crystal & space group & system & experiment & theory & remark & calculated energy gap [eV] \\
\hline
ordered Cd$_{0.75}$Hg$_{0.25}$O & #47 & - & - & HSE06+D3(BJ) & - & 0.00 \\
ordered PbSnSe$_{0.5}$S$_{0.5}$Te & #25 & - & - & SG4 & - & 0.00 \\
ZrCuSn & P-6m2 & (11-20) surface, 4.4 Å film & - & HSE06 & - & 0.00 \\
Ag$_3$AuPd$_4$Pt & #44 & - & - & r²SCAN & - & 0.00 \\
IrCu & P4/nmm & (110) surface, 7.7 Å film & - & r2SCAN+SOC & - & 0.00 \\
Co$_2$LaY & #38 & - & - & HSE06 & - & 0.00 \\
GdO$_4$Ta & #13 & (010) face, 5.5-Å-thick slab & - & HSE06 & doubtful: the k-points may have missed a band edge, or a crossing of bands & 6.13 \\
O$_4$SiTi & #109 & - & - & DD-RSH-CAM & - & 4.43 \\
Al$_4$CoRuTaTi & #25 & - & - & HSE06 & - & 0.00 \\
GeHfSe & #129 & (100) face, 11.1-Å-thick slab & - & GGA-PBEsol & - & 0.00 \\
Ti2As & Pnma & - & - & mBEEF & - & 0.00 \\
MgO$_3$Si post-perovskite & - & (110) face, 10.3-Å-thick slab & bulk MgO3Si (enstatite, Pbca): band gap = 8.8 eV (300 K, normal-incidence specular reflectance) & HSE06 & - & 5.14 \\
TbH2O2Cl & P21/m & - & - & GGA-PBEsol & not the ground state & 0.00 \\
Co$_2$Ni$_7$Pt$_2$ & #12 & - & - & HSE06 & - & 0.00 \\
Rb2CuAuO4 & Amm2 & - & - & GW (G0W0 from r2SCAN) & - & 3.05 \\
Rb4AuBr2Cl & P2/m & - & - & rVV10 & - & 3.17 \\
NiTa$_8$ & #139 & (110) face, 13.5-Å-thick slab & - & HSE06 & - & 0.00 \\
GeMgN$_2$ & #14 & (001) face, 8.3-Å-thick slab & GeMgN2 (Pna21): band gap = 4.28 eV (film, optical transmittance) & LDA & - & 1.09 \\
AuIn$_2$Ni$_2$ & #127 & (101) face, 12.0-Å-thick slab & - & r2SCAN+rVV10 & - & 0.00 \\
Bi$_6$S$_5$SeTe$_3$ & #8 & - & - & PBEsol0 & - & 2.42 \\
Pt$_2$SSe$_5$Ta & #8 & two-dimensional (2D) nanosheet, 2 layers thick & - & r2SCAN+D3(BJ) & - & 0.00 \\
SbTeTi & #71 & - & - & r2SCAN+rVV10 & - & 0.00 \\
hexagonal LaH3O3 & P63/m & - & - & HSE06 & - & 5.37 \\
Al2SnI4Br2 & P1 & - & - & r²SCAN & - & 2.52 \\